crystal & symmetry & case & measured & functional & remark & result \\
\hline
BiSiSe3 & R-3 & - & - & r²SCAN+SOC & The undoped crystal's own electrons and holes change the coefficient by 10 μV/K or more up to 10¹⁸ per cm³ at 600 K and up to 10¹⁹ at 900 K, and the second set's often at heavier doping and lower temperature too. Those values hang on the gap, and on giving electrons and holes the same relaxation time. r2SCAN usually makes a gap too narrow. HSE06 gives these bands a gap of 0.72 eV & undoped Seebeck coefficient (a, 300 K) -616 μV/K; undoped Seebeck coefficient (a, 600 K) -310 μV/K; undoped Seebeck coefficient (a, 900 K) -171 μV/K; undoped Seebeck coefficient (c, 300 K) 480 μV/K; undoped Seebeck coefficient (c, 600 K) 390 μV/K; undoped Seebeck coefficient (c, 900 K) 350 μV/K \\
Gd3MnAlS7 & P63 & - & - & r²SCAN and HSE06 & - & elastic constant (C11) 112 GPa; elastic constant (C12) 34.2 GPa; elastic constant (C13) 45.2 GPa; elastic constant (C33) 94.5 GPa; elastic constant (C44) 41.3 GPa \\
Ca2RuH6 & Fm-3m & holes & - & HSE06+SOC & The holes are so heavy that they may hop rather than move in bands, which the calculation assumes & highest power factor over relaxation time (300 K) 8.4 ×10¹⁰ W/(m K² s); highest power factor over relaxation time (600 K) 7.2 ×10¹⁰ W/(m K² s); highest power factor over relaxation time (900 K) 8.2 ×10¹⁰ W/(m K² s) \\
fluorite-type strontium fluoride & - & p-type transport & - & HSE06+SOC & - & Seebeck coefficient at 600 K (doping 1e+18 per cm³) 937 μV/K; Seebeck coefficient at 600 K (doping 1e+19 per cm³) 739 μV/K; Seebeck coefficient at 600 K (doping 1e+20 per cm³) 540 μV/K; Seebeck coefficient at 600 K (doping 1e+21 per cm³) 343 μV/K \\
Gd$_4$Na$_5$Si$_4$O$_{16}$F & No. 82 & T = 300 K & - & r²SCAN & - & median free path (heat carriers) 11 nm; median speed (heat carriers) 2.7 km/s; median lifetime (heat carriers) 3.8 ps \\
AlScBa$_2$Se$_5$ & No. 36 & T = 300 K & - & r²SCAN+rVV10 & - & lattice thermal conductivity within one 100 nm grain (a) 2.7 W/(m K); lattice thermal conductivity within one 100 nm grain (b) 0.65 W/(m K); lattice thermal conductivity within one 100 nm grain (c) 0.96 W/(m K) \\
Zr3O & R32 & - & Zr3O (R-3c): volume 17.83 Å³/atom (diffraction) & r²SCAN & - & zero point swelling 0.44 % of volume; volume at 300 K 18.12 Å³/atom; density at 300 K 6.64 g/cm³; static bulk modulus 140 GPa; bulk modulus at 0 K 138 GPa; bulk modulus at 300 K 136 GPa \\
Cr$_4$Mn$_3$LaO$_{12}$ & No. 204 & - & - & r²SCAN+U & - & highest phonon frequency 692 cm-1; highest longitudinal phonon frequency at gamma 678 cm-1; mean phonon frequency 390 cm-1; Debye temperature of the mean phonon frequency 748 K; widest phonon gap 30 cm-1; zero point energy 72.6 meV/atom \\